{"formula": "B3 Si1", "sg": "Imma, No. 74", "case": "copper substitutional on boron (site 1 of 4), sublattice concentration 1/48", "experiment": "undoped B3 Si1 (Imma): band gap 2.0 eV (diffuse reflectance)", "xc": "r²SCANh", "calculated widest gap near the Fermi level [eV]": 0.852, "calculated gap between filled and empty levels [eV]": 0.852}
{"formula": "Mg6TiO8", "sg": "Fm-3m", "case": "Sb substituting for Mg, 1 in 24", "xc": "PBEsol", "largest spin moment on one atom [μB]": 0.201}
{"formula": "antimony telluroiodide", "sg": "C2/m, No. 12", "case": "sulfur substitutional on tellurium, sublattice concentration 1/12", "xc": "rVV10", "substitution energy [eV]": -0.35}
{"formula": "intermetallic TiNbMo6", "sg": "P4/mmm, No. 123", "case": "tungsten substitutional on molybdenum (site 2 of 3), sublattice concentration 1/24", "xc": "r²SCAN", "substitution energy [eV]": -0.08}
{"formula": "Cl1 O4 Sb3", "sg": "P2/c, No. 13", "case": "neutral interstitial chlorine, 32 atoms per supercell", "xc": "r²SCAN", "largest shift of a host atom [Å]": 1.470}
{"formula": "HfNbCN", "sg": "P3m1", "case": "neutral C vacancy (next to 6 Nb), 32-atom cell", "xc": "PBEsol", "density of states within about 0.4 eV of the Fermi level [states/eV per atom]": 0.363}
{"formula": "Y2CuAl3", "sg": "P3m1", "case": "(11-20) surface, 8.9 Å film", "xc": "HSE06", "calculated band gap [eV]": 0.00}
{"formula": "intermetallic Ru3Co2RhAl6", "sg": "Cmmm, No. 65", "xc": "r²SCAN", "density of states within about 0.4 eV of the Fermi level [states/eV per atom]": 0.482, "shear modulus (Hill average) [GPa]": 125.1, "Young's modulus (Hill average) [GPa]": 312.9, "energy of mixing from RuCoAl2 and RuRhAl2 in the P4/mmm structure [meV/atom]": 7.584, "Poisson's ratio (Hill average)": 0.250, "longitudinal speed of sound in a polycrystal [km/s]": 7.079}
{"formula": "Ca2Rh6B", "sg": "Fm-3m", "case": "(111) surface, 18.7 Å film", "xc": "r²SCAN+rVV10", "density of states within about 0.2 eV of the Fermi level [states/eV per atom]": 0.696}
{"formula": "Ca2SnO4", "sg": "Pbam", "case": "Cd substituting for Sn, 1 in 4", "xc": "r²SCAN", "substitution energy [eV]": 5.23}
{"formula": "Mo12PtGe3", "sg": "Pmmm", "case": "neutral Ge vacancy (site 2 of 2), 32-atom cell", "xc": "r²SCAN", "mean outward shift of the defect site's first shell of neighbours [Å]": -0.047, "largest shift of a host atom [Å]": 0.059}
{"formula": "Sc3Te4", "sg": "Pbam", "case": "neutral Te vacancy (4-fold site), 28-atom cell, Sc-rich", "xc": "HSE06", "remark": "doubtful: it includes the strain energy of another functional's geometry", "defect formation energy [eV]": 1.46}
{"formula": "(10-11) intermetallic Rh2AgSn4 surface", "sg": "R-3m, No. 166", "case": "7.3 Å thick", "xc": "HSE06", "work function [eV]": 4.31}
{"formula": "(1 1 0) intermetallic MgY5Sc4 surface", "sg": "P4/mmm, No. 123", "case": "9.7 Å thick", "xc": "r²SCAN", "work function [eV]": 2.89}
{"formula": "lanthanum indium germanide (La3In2Ge)", "sg": "P-3m1, No. 164", "case": "(10-10) surface plane, 18.6 Å thick", "xc": "PBEsol", "work function [eV]": 3.12}
{"formula": "(1 0 0) intermetallic TiBi2 surface", "sg": "Fddd, No. 70", "case": "8.6 Å thick", "xc": "vdW-DF3-opt1", "remark": "doubtful: it includes the strain energy of another functional's geometry", "surface energy [J/m2]": 0.91}
{"formula": "(0 1 0) intermetallic TiMn2Pt3 surface", "sg": "Cmmm, No. 65", "case": "5.9 Å thick", "xc": "PBEsol", "remark": "not the ground state", "spin polarisation near the Fermi level [%]": -49.04, "largest spin moment on one atom [μB]": 4.197}
{"formula": "(1 0 0) intermetallic LaZn4 surface", "sg": "Cmcm, No. 63", "case": "12.5 Å thick", "xc": "HSE06", "remark": "doubtful", "density of states within about 0.2 eV of the Fermi level [states/eV per atom]": 0.478}
{"formula": "Hf3 S4 Te2", "sg": "C2/m, No. 12", "xc": "HSE06+D3(BJ)", "density of states within about 0.2 eV of the Fermi level [states/eV per atom]": 0.043}
{"formula": "ordered In0.375Ga0.5Al0.125Sb", "sg": "Cm, No. 8", "xc": "r²SCAN", "lattice constant a [Å]": 7.715, "lattice constant b [Å]": 4.454, "lattice constant c [Å]": 29.25}
{"formula": "(1 1 0) intermetallic Zr4AuIn3 surface", "sg": "P4/mmm, No. 123", "case": "4.4 Å thick", "xc": "r²SCAN", "surface energy [J/m2]": 1.41}
{"formula": "RbGaSbH", "sg": "P3m1", "xc": "HISS", "calculated smallest direct gap [eV]": 1.653}
{"formula": "pentaniobium trisilicide", "sg": "I4/mcm, No. 140", "xc": "HSE06", "density of states within about 0.4 eV of the Fermi level [states/eV per atom]": 0.314}
{"formula": "rocksalt cadmium(II) oxide", "xc": "r²SCAN+rVV10", "density of states within about 0.4 eV of the Fermi level [states/eV per atom]": 0.202}